{"compound": "KCu3O2", "space_group": "P2, no. 3", "method": "r²SCAN+rVV10", "volume per atom [Å³ per atom]": 15}
{"compound": "Au3VSe4", "space_group": "P-43m, no. 215", "system": "(110) plane strained biaxially by +1.5%", "method": "HSE06 hybrid DFT", "lowest q = 0 optical phonon frequency ν_opt (minus sign if imaginary) [cm^-1]": 28.97}
{"compound": "B82-Zr2Al", "space_group": "P63/mmc", "method": "DFT (PBEsol)", "lowest q = 0 optical phonon frequency ν_opt (minus sign if imaginary) [cm^-1]": 106.2}
{"compound": "ordered In0.25Al0.75P0.5Sb0.25As0.25", "space_group": "Amm2, no. 38", "method": "r2SCAN meta-GGA", "calculated energy gap [eV]": 0.3}
{"compound": "ordered Ga0.25Al0.75N", "space_group": "P3m1, no. 156", "experiment": "Ga0.25Al0.75N (alloy, wurtzite, P63mc): band gap = 5.25 eV (film, 300 K, deep-UV photoluminescence)", "method": "GW (G0W0 from LDA)", "calculated lowest direct bandgap [eV]": 4.883}
{"compound": "RbKZnSn", "space_group": "P2_1/m, no. 11", "method": "WC", "calculated energy gap [eV]": 0.3}
{"compound": "HfFe5", "space_group": "F-43m, no. 216", "system": "at 5 GPa", "method": "CHGNet 0.3.0 (machine-learned potential)", "lowest q = 0 optical phonon frequency ν_opt (minus sign if imaginary) [cm^-1]": 70.96}
{"compound": "Co2PdSi2", "space_group": "P4/mbm", "method": "r²SCAN+rVV10", "calculated energy gap [eV]": 0.0}
{"compound": "ordered Mg0.2Hg0.8S0.2Se0.2Te0.6", "space_group": "Cm, no. 8", "method": "PET-MAD-S 1.6+D3(BJ) (machine-learned potential)", "volume per atom [Å³ per atom]": 31}
{"compound": "Zr3PdCu2Al3", "space_group": "P-62m, no. 189", "method": "DFT (PBEsol)", "lowest q = 0 optical phonon frequency ν_opt (minus sign if imaginary) [cm^-1]": 131.8, "ρph(300 K) in the ab plane [uOhm cm]": 66.01, "c-axis electron-phonon resistivity at room temperature [uOhm cm]": 36.05, "electron-phonon coupling constant λ": 0.288, "electronic mean free path ℓ at room temperature [nm]": 5.236}
{"compound": "GaAlSSe2", "space_group": "Cc, no. 9", "system": "(001) plane strained biaxially by -4.5%", "method": "HSE06 hybrid DFT", "calculated lowest direct bandgap [eV]": 3.192, "E_strain [meV/atom]": 28.32, "mean in-plane stress σ∥ (positive = tensile) [GPa]": -4.709}
{"compound": "ordered Mg0.8Hg0.2S", "space_group": "R3m, no. 160", "method": "PET-MAD-S 1.6 (machine-learned potential)", "volume per atom [Å³ per atom]": 23}
{"compound": "AlZrZnSn", "space_group": "Pmmm", "method": "BLYP", "remark": "doubtful: it includes the strain energy of another functional's geometry", "formation enthalpy [eV/atom]": -0.2}
{"compound": "SrNbNO2", "space_group": "I4cm, no. 108", "system": "uniaxial [110] strain of -1%", "method": "SevenNet-l3i5+D3(BJ) (machine-learned potential)", "lowest q = 0 optical phonon frequency ν_opt (minus sign if imaginary) [cm^-1]": 103.9}
{"compound": "Mn2Pd3Cu", "space_group": "P4/mmm, no. 123", "method": "r2SCAN meta-GGA", "remark": "doubtful: it relaxed to a cell whose proportions differ from the given one's by over 8%", "volume per atom [Å³ per atom]": 14}
{"compound": "ordered Sr0.25Ca0.75S", "space_group": "P4/mmm, no. 123", "method": "PET-OMat-S (machine-learned potential)", "formation enthalpy [eV/atom]": -2.1}